Within SG4, Cu3Au-type InPt3 is found to have a mean atomic volume of 15.9 Å^3/atom. As measured, it has a volume of 15.86 Å³/atom (diffraction).